Simulation summary

formula & symmetry & case & method & remark & vacuum work function [eV] & measured \\
\hline
C11b Al$_2$Fe(110) & - & 8.4 Å thick film & PBEsol & doubtful & 4.5 & - \\
monoclinic niobium molybdenum sulfide (NbMoS$_4$) & C2/m, no. 12 & ultrathin sheet, number of layers: 1 & PBE+D3(BJ) & - & 6.0 & - \\
GeNiSi & - & film, in (110) orientation,, ~8 Å thick, outermost Si replaced by Fe & AM05 & - & 4.5 & - \\
orthorhombic zirconium gallium antimonide (Zr$_2$GaSb) & Amm2, no. 38 & (010) surface, 3.9 Å thick film & PBEsol & - & 4.1 & - \\
phi-AgIn2 & I4/mcm & (101) surface, 11.1 Å film & LDA & - & 4.3 & - \\
WSi2 & - & (101) film, about 9 Å thick & PBE & - & 5.1 & - \\
Zr2VN3 & P-3m1 & (10-10) surface, 10.9 Å film & PBEsol & doubtful & 3.4 & - \\
ScCd3 & - & (0001) film, about 7 Å thick, with Zn for the outermost Cd & PBE & - & 3.9 & - \\
orthorhombic titanium selenide (TiSe) & Pnma, no. 62 & (001) surface, 9.3 Å thick film & PBEsol & - & 4.0 & - \\
AlB2 & - & (11-20) film, about 8 Å thick & LDA & - & 5.1 & - \\
orthorhombic titanium vanadium oxide (TiVO$_4$) & Cmmm, no. 65 & (010) surface, 6.5 Å thick film & PBEsol & - & 5.2 & - \\
delafossite PdCoO2 & R-3m & (11-20) surface, 4.2 Å film & PBEsol & - & 4.7 & PdCoO2 (R-3m): work function = 7.8 eV (single crystal, (0001) face, scanning tunnelling microscopy) \\
orthorhombic MnP(001) & Pnma, no. 62 & 11.7 Å thick film & PBE & - & 4.9 & - \\
C & R-3m & sheet, 2 layers & LDA & doubtful & 4.6 & C (graphene): work function = 4.5 eV (monolayer, undoped) \\
TaC & - & (110) film, about 10 Å thick & PBE & - & 4.0 & - \\
MgMnGe & P4/nmm & (001) surface, 19.3 Å film & r2SCAN & doubtful & 3.4 & - \\
PtCu2 & I4/mmm & (001) surface, 4.9 Å film & LDA & - & 4.7 & - \\
monoclinic AuCoAs$_2$S$_2$(100) & P2$_1$, no. 4 & 11.8 Å thick film & PBEsol & - & 4.7 & - \\
monoclinic ordered ZrSSe$_{0.5}$Te$_{0.5}$ & Pm, no. 6 & ultrathin sheet, layer count 3 & LDA & - & 5.2 & - \\
cubic HgLi$_3$ intermetallic & Fm$\bar{3}$m, no. 225 & (110) surface, 4.6 Å thick film & PBE & - & 3.1 & - \\
trigonal titanium molybdenum carbide (TiMoC) & P3m1, no. 156 & (11$\bar{2}$0) surface, 4.5 Å thick film & LDA & - & 3.8 & - \\
tetragonal MoGeSi(110) & I4mm, no. 107 & 4.6 Å thick film & revPBE & - & 4.3 & - \\
monoclinic SnTiSe$_2$Te$_2$ & Pm, no. 6 & ultrathin sheet, layer count 2 & r2SCAN+rVV10 & doubtful & 5.5 & - \\
orthorhombic TaNb$_2$ intermetallic & Fmmm, no. 69 & (001) surface, 14.0 Å thick film & PBE & - & 4.5 & - \\